According to WC, a sheet of Bi2Te2Se (+1% biaxial strain in its plane) has a hole conductivity effective mass (directional harmonic mean) of 0.509 m₀. According to rVV10, BInN$_2$ (Pmma, #51) has a calculated minimum direct energy gap of 0.161 eV. According to RPBE, MgCd2S2Se (P3m1) has a calculated band gap of 1.46 eV. According to DFT-PBE, Sc2YN3 (Immm) has a lowest zone-centre optic mode frequency (negative when imaginary) of 112.5 1/cm. At the DFT (LDA) level, FeNiS$_4$ (P2/m, #10) (under uniaxial strain of -1% in the [100] direction) shows an electronic density of states near the Fermi level (within about 0.2 eV) of 0.568 states/eV per atom, a strain energy per atom of 0.972 meV/atom and an axial stress under uniaxial loading (tensile positive) of -2.156 GPa. At the WC level, Ti2NbN3 (Immm) (+2.25% biaxial strain in the (001) plane) shows an electronic density of states near the Fermi level (within about 0.2 eV) of 0.435 states/eV per atom. At the PW91 level, As$_2$Cu$_4$K (R$\bar{3}$m, #166) (+1.5% equibiaxial strain in (0001)) shows an electronic density of states near the Fermi level (within about 0.2 eV) of 0.318 states/eV per atom, a strain energy per atom of 4.523 meV/atom and an average in-plane stress (σ$_{xx}$ + σ$_{yy}$)/2 (tensile > 0) of 2.623 GPa. According to DFT-PBE, A-lanthana (remark: doubtful) has a hole conductivity effective mass (directional harmonic mean) of 2.059 m₀. According to DFT-PBEsol, hafnium mononitride (HfN) (P6$_3$/mmc, #194) (starting from the NiAs-type structure) has a ρ$_{calc}$ of 13.57 g/cm³, a mean nearest-neighbour distance of 2.280 Å, a length of lattice vector a of 3.116 Å, a cell parameter along the c axis of 5.602 Å and a shortest Hf–X distance (X any atom) of 2.280 Å. Experimentally, HfN (NaCl type, Fm-3m) has a density of 13.8 g/cm³ (X-ray density). At the DFT (LDA) level, PbVCO (P3m1) (on the lattice of PbSnCO) shows a DOS at E$_F$ of 0.620 states/eV per atom and a mean Fermi velocity ⟨v$_F$⟩ of 2.435 10⁵ m/s. At the DFT-PBEsol level, cubic Laves phase W$_2$Zr (uniaxial ε_[111] = +2.4%, ε$_⊥$ = 0) shows a mean nearest-neighbour distance of 2.841 Å, a shortest W–neighbor distance in the first coordination shell of 2.679 Å and a longest center-to-vertex distance in the W coordination polyhedron of 2.722 Å. According to PET-OMat-S (machine-learned potential), InNi$_3$ (Pmmm, #47) has a volume of 13.1 Å3/atom. According to PBE0, hexagonal yttria (P$\bar{3}$m1, #164) has a calculated band gap of 6.55 eV. In experiments on Y2O3 (Ia-3), the band gap is 5.6 eV (approximate value). According to r²SCAN+rVV10, BiGe$_2$SbTe$_5$ (R3m, #160) (remark: doubtful: the gap is so narrow that the bands may be inverted) has a hole conductivity effective mass (directional harmonic mean) of 0.543 m₀. At the DFT-PBE level, AlGa$_7$Sb$_8$ (P$\bar{4}$m2, #115) (remark: doubtful: the gap is so narrow that the bands may be inverted) shows an average electron effective mass of 0.01 m₀. According to DFT-PBE, Mg$_3$Te$_4$Zn (R$\bar{3}$m, #166) (remark: doubtful) has an electronic density of states near the Fermi level (within about 0.2 eV) of 0.144 states/eV per atom. At the DFT-PBEsol level, praseodymium sesquioxide (Pr$_2$O$_3$) (P$\bar{3}$m1, #164) (under uniaxial strain of +3% in the [1$\bar{1}$00] direction) shows a length of lattice vector a of 3.852 Å, a cell parameter along the c axis of 5.813 Å, a ρ$_{calc}$ of 7.501 g/cm³, a mean nearest-neighbour distance of 2.342 Å, a shortest Pr–neighbor distance in the first coordination shell of 2.287 Å and a longest center-to-vertex distance in the Pr coordination polyhedron of 2.718 Å. As measured, unstrained Pr2O3 (La2O3 type, P-3m1) has a = 3.86, c = 6.018 Å. As measured, unstrained Pr2O3 (hexagonal, P-3m1) has a density of 7.07 g/cm³. According to DFT-PBE, NbO$_4$V (Cmmm, #65) (biaxially strained by +1% in the (100) plane, cell otherwise fixed) has a mean nearest-neighbour distance of 2.008 Å, a shortest Nb–neighbor distance in the first coordination shell of 2.008 Å and a longest center-to-vertex distance in the Nb coordination polyhedron of 2.022 Å. At the PET-MAD-S 1.6 (machine-learned potential) level, rutile SnO2 (P42/mnm) (+1.2% biaxial strain in the (110) plane) (remark: without LO-TO splitting) shows a highest-frequency Γ mode without LO–TO splitting of 741 1/cm. Experiment gives unstrained SnO2 (rutile, P42/mnm) a highest zone-centre phonon of 776 cm⁻¹ (B2g Raman). According to DFT (LDA), HfSSe (P3m1, #156) (+0.5% equibiaxial strain in (0001)) has a strain energy per atom of 0.581 meV/atom and an average in-plane stress (σ$_{xx}$ + σ$_{yy}$)/2 (tensile > 0) of 0.834 GPa. According to DFT-PBEsol, AgCuLiS$_2$ (C2/m, #12) has an average nearest-neighbor distance at the 6-coordinate S site of 2.445 Å. At the HSE06@PBE level, a two-dimensional structure of GaInSe$_2$ shows a calculated band gap of 2.47 eV. At the vdW-DF level, AsGa$_4$Sb$_3$ (Fmm2, #42) (ordered Amm2 structure with 50% unlike-atom pairs) (remark: doubtful: it includes the strain energy of another functional's geometry) shows a heat of formation of -0.17 eV/atom. According to PET-MAD-S 1.6 (machine-learned potential), BRe$_3$ (Cmcm, #63) (at 5 GPa) has a volume of 12.2 Å3/atom. Measurements on BRe3 (Cmcm) at ambient pressure find a volume of 12.21 Å³/atom (diffraction). According to PET-OMat-S+D3(BJ) (machine-learned potential), Ga3InN4 (Cmmm) has a heat of formation of -0.06 eV/atom. According to DFT-PBEsol, AsBaPSn$_2$ (P4mm, #99) has a heat of formation of -0.28 eV/atom. At the DFT-PBEsol level, FeMnNi (I4mm, #107) (remark: not the ground state) shows a calculated band gap of 0.00 eV. According to DFT-PBEsol, BiGa$_2$LaO$_6$ (P$\bar{3}$m1, #164) (at the lattice parameters of LaBiAl$_2$O$_6$) has a mean nearest-neighbour distance of 1.989 Å and an average nearest-neighbor distance at the 2-coordinate Ga site of 1.840 Å. According to DFT-PBE, B$_2$Fe$_3$Li$_2$ (Pbam, #55) has a maximum spin magnetic moment on a single atom of 1.310 μ_B. According to DFT-PBE, a two-dimensional structure of MoSe$_4$W (+2% in-plane biaxial strain) has an average electron effective mass of 0.40 m₀. At the PET-OMAD-S (machine-learned potential) level, hexagonal chromium disilicide (at 4.5 GPa) shows a lowest zone-centre optic mode frequency (negative when imaginary) of 194.4 1/cm. According to DFT-r2SCAN, Ag$_2$AlGaSe$_4$ (Ama2, #40) has a calculated band gap of 0.00 eV.